Computed values

* ZrGeO4 (zirconium germanate) (P-421m): r2SCAN meta-GGA atomic volume 11.1 Å³ per atom; vs measured: ZrGeO4 (I41/a): volume = 10.41 Å³/atom (diffraction)
* HfO8TiV2 (Pm), +2.4% biaxial strain in the (010) plane: DFT (PBEsol) lattice constant a 6.165 angstrom, b-axis length 3.710 angstrom, lattice parameter c 9.135 angstrom, crystallographic density D_x 3.626 g/cm³, mean nearest-neighbour distance 1.835 angstrom, minimum distance from O to its nearest neighbors 1.718 angstrom
* GePb (P63mc), +1.5% biaxial strain in the (11-20) plane: PET-OMAD-S (machine-learned potential) strain energy 2.579 meV per atom, half-trace of the in-plane stress tensor (compression negative) 0.913 GPa
* CoFeNiPd (Pmmm): SevenNet-l3i5 (machine-learned potential) atomic volume 12.3 Å³ per atom